DFT results

Sb substituting for Si (site 2 of 2) in TiSiO4 (P2) (1 in 6) was studied in PBE, where its calculated max. energy gap near E_F equals 1.923 eV and its calculated E_LUMO − E_HOMO equals 0.441 eV.
Within RPBE, O substituting for F in rutile MnF2 (P42/mnm) (1 in 16) is found to have a calculated max. energy gap near E_F of 1.644 eV and a calculated E_LUMO − E_HOMO of 0.126 eV. As measured, undoped MnF2 (rutile, P42/mnm) has a band gap of 9.0 eV.
Within PBE0, a neutral Ga-on-Al antisite in CuAu-ordered GaAlN2 (P-4m2) (32-atom cell) is found to have a calculated max. energy gap near E_F of 4.806 eV and a calculated E_LUMO − E_HOMO of 4.806 eV.
Within r²SCAN0, Sc_Ti in ordered Zr0.5Ti0.5O2 (I-4m2) (1-in-5 doping, with -1% equibiaxial strain parallel to (001)) is found to have a calculated max. energy gap near E_F of 3.522 eV, a calculated E_LUMO − E_HOMO of 1.482 eV, a total magnetic moment per cell of 1 Bohr magnetons and a maximum local spin moment of 0.260 Bohr magnetons. Experiment gives undoped Zr0.5Ti0.5O2 (alloy, Pbcn) a band gap of 3.65 eV (diffuse reflectance at room temperature).
Within r2SCAN, As_C in zinc-blende TiC (substituted fraction x = 1/16) is found to have a calculated max. energy gap near E_F of 0.457 eV and a calculated E_LUMO − E_HOMO of 0.000 eV.
GaBP2 (P3m1) was studied in PBEsol, where its calculated max. energy gap near E_F equals 0.311 eV and its calculated E_LUMO − E_HOMO equals 0.311 eV.
Within PBE, neutral Zn_Mn in ZnMnS2 (Cm) (32-atom supercell) is found to have a calculated max. energy gap near E_F of 1.207 eV and a calculated E_LUMO − E_HOMO of 1.207 eV.
InGaAlN3 (P3m1) was studied in revPBE+D3(BJ), where its calculated max. energy gap near E_F equals 0.956 eV and its calculated E_LUMO − E_HOMO equals 0.956 eV.
Ge substituting for Sn in SnSi4C5 (P3m1) (1 in 4) was studied in HSE06@PBE, where its calculated max. energy gap near E_F equals 1.957 eV and its calculated E_LUMO − E_HOMO equals 1.957 eV.
Within PW91, La4Se3O4 (Amm2) is found to have a calculated max. energy gap near E_F of 1.191 eV and a calculated E_LUMO − E_HOMO of 1.191 eV. In the lab, it shows a band gap of 1.9 eV (powder, diffuse reflectance).
Within PBE, C_N (site 3 of 4) in ordered Ga0.75Al0.25N (P3m1) (substituted fraction x = 1/16) is found to have a calculated max. energy gap near E_F of 1.783 eV and a calculated E_LUMO − E_HOMO of 0.000 eV. When Ga0.75Al0.25N (alloy, amorphous) is measured, the optical gap is 4.1 eV (film, from transmission cutoff near 300 nm, UV-visible transmission).
Within PBEsol, Pb_In in ordered Sc0.75In0.25N (P4/mmm) (substituted fraction x = 1/4) is found to have a calculated max. energy gap near E_F of 0.273 eV and a calculated E_LUMO − E_HOMO of 0.000 eV.
Within SCAN, neutral Va_O (next to 1 Zr) in ordered PbZr0.5Ti0.5O3 (Pm) (30-atom supercell) is found to have a calculated max. energy gap near E_F of 1.837 eV and a calculated E_LUMO − E_HOMO of 0.699 eV.
Within PBEsol, I_Se in ordered MnS0.5Se0.5 (R-3m) (substituted fraction x = 1/7) is found to have a calculated max. energy gap near E_F of 0.425 eV and a calculated E_LUMO − E_HOMO of 0.000 eV.
Within r2SCAN, alpha-cristobalite SiO2 is found to have a calculated max. energy gap near E_F of 6.334 eV and a calculated E_LUMO − E_HOMO of 6.334 eV. Experiment gives SiO2 (α-quartz, P3121) a band gap of 8.9 eV.
F_O (site 2 of 4) in NbTa2K3O9 (P4/mmm) (substituted fraction x = 1/36) was studied in PBEsol, where its calculated max. energy gap near E_F equals 1.710 eV and its calculated E_LUMO − E_HOMO equals 0.000 eV.
Within HSE06, ordered W0.5Mo0.5S1.5Te0.5 (P3m1) is found to have a calculated max. energy gap near E_F of 0.698 eV and a calculated E_LUMO − E_HOMO of 0.698 eV.
Cd substituting for Al in α-LiAlO2 (R-3m) (under +1% of biaxial strain in the (0001) plane ({111} on the underlying cubic axes), 25% Cd) was studied in B3LYP (remark: doubtful: the moment doesn't fit the electron count, so bands are partly filled on this k-mesh), where its calculated max. energy gap near E_F equals 5.369 eV, its calculated E_LUMO − E_HOMO equals 0.000 eV, its total magnetic moment per cell equals 0.778 Bohr magnetons and its maximum local spin moment equals 0.108 Bohr magnetons.
Neutral Va_Ge in a sheet of GeH (36-atom supercell) was studied in rev-vdW-DF2, where its calculated max. energy gap near E_F equals 0.303 eV and its calculated E_LUMO − E_HOMO equals 0.303 eV.
Within PBEsol, ordered LiTa0.5Nb0.5O3 (R3) is found to have a calculated max. energy gap near E_F of 4.113 eV and a calculated E_LUMO − E_HOMO of 4.113 eV.
Neutral Va_Mg (site 2 of 4) in ordered MgSn0.25Ge0.25Si0.5N2 (P1) (32-atom supercell) was studied in HSEsol, where its calculated max. energy gap near E_F equals 2.406 eV, its calculated E_LUMO − E_HOMO equals 0.254 eV, its total magnetic moment per cell equals 2 Bohr magnetons and its maximum local spin moment equals 0.463 Bohr magnetons.
Within PBEsol, neutral Va_Sc in AlSc2Y2N5 (R-3m) (30-atom supercell) (remark: doubtful: the moment doesn't fit the electron count, so bands are partly filled on this k-mesh) is found to have a calculated max. energy gap near E_F of 0.786 eV and a calculated E_LUMO − E_HOMO of 0.000 eV.
Ti_Sn (next to 2 S and 4 Se) in SnSSe (C2) (substituted fraction x = 1/8) was studied in PBE0, where its calculated max. energy gap near E_F equals 1.805 eV and its calculated E_LUMO − E_HOMO equals 1.805 eV. As measured, SnSSe (alloy, P-3m1) has a band gap of 1.59 eV (nanostructure, diffuse reflectance).
Within HSE06@PBE, S_Se in Tl3AsSe3 (R3m) (substituted fraction x = 1/12) is found to have a calculated max. energy gap near E_F of 1.314 eV and a calculated E_LUMO − E_HOMO of 1.314 eV. In experiments on undoped Tl3AsSe3 (R3m), the band gap is 1.3 eV.